HSEsol gives BaRh2Si9 [C2/c] a theoretical minimum direct energy gap of 0.56 eV, a theoretical band gap with SOC of 0.35 eV, a density ρ of 4.90 g/cc and an energy above the convex hull of competing phases of -24 meV atom⁻¹.
r2SCAN gives PrPO4 [I4_1/amd, no. 141] a hole polaron level above the VBM of 1.61 eV and an EST(h⁺) of 0.535 eV.
r2SCAN gives a neutral In vacancy in MgAu14In [Amm2] a total magnetic moment change ΔM upon vacancy formation of 0.00 μ_B.
r2SCAN, against HSE06's band edges predicts that an As-for-Ge substitution in Ba5Ge2N6 [C2/c, no. 15] has a donor ionization energy of 0.10 eV, an EA − EV of 2.16 eV and a deepest defect transition level, from the nearer of the VBM and CBM of 0.10 eV.
r2SCANh gives Zn7BeTe8O32 [C2, no. 5] a ΔEf of -1.3 eV/atom.
r2SCAN predicts that Ca3Ag2Sn [P-3m1, no. 164] has a V/N of 26 Å³ per atom.
r2SCAN predicts that the (103) surface of CaMn2Ge2 [I4/mmm] has a work function of 4.0 eV.
r2SCAN+rVV10 gives Mg2ZnAs2 [Ibca] a shear elastic modulus of 31 GPa and an E of 80 GPa.
r2SCAN predicts that CaCuAs2O7 [P2_1/c, no. 14] has a V/N of 13 Å³ per atom. Experimentally, it has a volume of 12.97 Å³/atom (diffraction).
HSE06 predicts that SrLa2Se4 [I-42d, no. 122] has a theoretical minimum direct energy gap of 2.65 eV.
r2SCAN gives a neutral O monovacancy in Mn2ScO4 [Imma, no. 74] a total magnetic moment change ΔM upon vacancy formation of 0.00 μ_B.
r2SCAN with the RPA's correction gives a neutral O monovacancy in orthorhombic CaHfO3 [Pnma, no. 62] a RPA-corrected oxygen vacancy formation energy of 7.32 eV.
r2SCAN+rVV10 predicts that Mg4Pt2AlSi [P-6m2, no. 187] has a net spin moment of 0.0 μB per atom.
r2SCAN gives a neutral Ir monovacancy in Rh5Ir3 [P4/mmm, no. 123] (Ir-rich conditions) a formation energy of 1.6 eV.
r2SCAN predicts that a (11-20)-oriented surface of Zr5RuSb3 [P6_3/mcm, no. 193] has a surface energy γ of 1.2 J m-2.
HSE06 gives Sr15Cu8PdO24 [C2] (remark: the magnetic order is undecided) a maximum local magnetic moment of 1.24 μ_B and a magnetization of 0.03 T.
r2SCAN predicts that Sc3Ga2Ge3 [Cmcm, no. 63] has a net spin moment of 0.0 μB per atom.
r2SCAN gives La3Cu4Sb4 [Immm, no. 71] a density ρ of 7.33 g/cc, an energy above the convex hull of competing phases of 123 meV atom⁻¹, a cohesion energy of 4.16 eV/atom and a N(EF) of 0.57 per eV per atom.
PBEsol gives the (0001) surface of Ti2TlC [P63/mmc] a surface energy γ of 1.8 J m-2.
r2SCAN+U gives Li6MnCl8 [Fm-3m] a density ρ of 2.31 g/cc and an energy above the convex hull of competing phases of 3 meV atom⁻¹.
r2SCAN+U predicts that Li4MnW3O12 [P1, no. 1] has a maximum local magnetic moment of 4.06 μ_B, a magnetization of 0.00 T and a ferromagnetic stabilization energy relative to the lowest competing magnetic order of -4 meV per magnetic atom.
r2SCAN gives LiRuSb [P4/nmm, no. 129] a ΔEf of -0.4 eV/atom.
RPBE gives a (110)-oriented surface of Fe3CoAl4 [P4/mmm, no. 123] a ΔE_S (RPBE) of -1.82 eV.
r2SCAN predicts that Bi3RuO7 [C222_1, no. 20] has a density ρ of 8.90 g/cc, an energy above the convex hull of competing phases of 14 meV atom⁻¹ and a cohesion energy of 4.24 eV/atom.